Simulation summary

SnMgSSe (space group P-4m2, No. 115) was studied in DFT (PBEsol), where its formation energy equals -0.67 eV/atom.
Within AM05, ScAu2AgGa2 (space group P-3m1, No. 164) is found to have a volume of 17.1 Å³/atom.
Within DFT (r2SCAN), Y2Cl3I3 (space group P-6) (remark: doubtful: it relaxed to a cell whose proportions differ from the given one's by over 8%) is found to have a theoretical band gap of 2.53 eV.
HfV2O4 (space group I41/amd, No. 141) was studied in hybrid DFT (HSE06), where its theoretical smallest direct gap equals 3.470 eV and its largest spin moment on one atom equals 2.248 μB.
LiSr2AgO4 (space group P4/mmm, No. 123) ([001] axis strained uniaxially by +3%) was studied in DFT (PBEsol), where its lowest optical phonon at the zone centre (negative if imaginary) equals 86.88 cm⁻¹.
Pb2C (space group I-4m2) was studied in DFT (PBEsol) (remark: doubtful), where its density of states within about 0.2 eV of the Fermi level equals 0.462 states/eV per atom.
HgMg3S3Se (space group R3m, No. 160) was studied in r2SCAN+D3(BJ), where its volume equals 24.0 Å³/atom.
Within hybrid DFT (HSE06), L12 AuTi3 is found to have a volume of 16.7 Å³/atom. In the lab, it shows a volume of 17.83 Å³/atom (diffraction).
Within MACE-MPA-0 (machine-learned potential), Cs2MgC2O6 (space group R-3m, No. 166) is found to have a formation energy of -2.00 eV/atom.
BaCaAsF (space group P4/nmm) was studied in DFT (r2SCAN), where its lowest optical phonon at the zone centre (negative if imaginary) equals 40.22 cm⁻¹.
Within DFT (PBEsol), SrIrGe3 (space group Fmm2, No. 42) is found to have a density of states within about 0.4 eV of the Fermi level of 0.367 states/eV per atom and a highest zone-centre vibration of the computed cell of 256.9 cm⁻¹.
Nb6InSn (space group Pm-3) was studied in r2SCAN+rVV10, where its density of states within about 0.2 eV of the Fermi level equals 1.440 states/eV per atom.